Simulation summary

Compound & Symmetry & System & observed & Functional & Remark & Result \\
\hline
NiO$_{4}$Pt & P-3m1, no. 164 & ε_[0001] = -1%, uniaxial & - & rVV10 & - & calculated band gap 0.2 eV \\
Al$_{2}$Ba$_{2}$O$_{5}$ & P4/mmm, no. 123 & same cell size and shape as Ba$_{2}$Sc$_{2}$O$_{5}$ & - & DFT-r2SCAN & doubtful & hole mass (harmonic mean over directions) 1.121 m_e \\
ScAl3N4 & R3m & -0.75% biaxial strain in the (11-20) plane & - & AK13 & - & calculated smallest direct gap 4.106 eV \\
C$_{26}$H$_{10}$F$_{2}$N$_{4}$S$_{2}$ & P-1, no. 2 & under 3 GPa & C26H10F2N4S2 (P-1): a = 7.163, b = 7.947, c = 9.111 Å (single crystal, 294 K, single-crystal X-ray diffraction, on the paper's own axes) & HSE06+D3 & - & lattice constant a 6.673 Å; lattice constant b 7.513 Å; lattice constant c 8.767 Å; density 1.843 g/cm³; mean distance to the nearest neighbour 1.215 Å; shortest distance from H to its first shell of neighbours 1.075 Å \\
RuGe3O8 & Immm & - & - & DFT-r2SCAN & - & volume 10 Å³/atom \\
Co$_{4}$FePt$_{6}$Rh & Pmm2, no. 25 & - & - & SevenNet-l3i5 (machine-learned potential) & - & lowest optical phonon at the zone centre (negative if imaginary) -45.22 cm⁻¹ \\
AgAuS & Ima2, no. 46 & - & - & vdW-DF-cx & - & volume 22 Å³/atom \\
AlGaInIr$_{2}$PdTa$_{3}$ & Pm, no. 6 & ε_[001] = -1.5%, uniaxial & - & PET-OMat-S (machine-learned potential) & - & volume 16 Å³/atom \\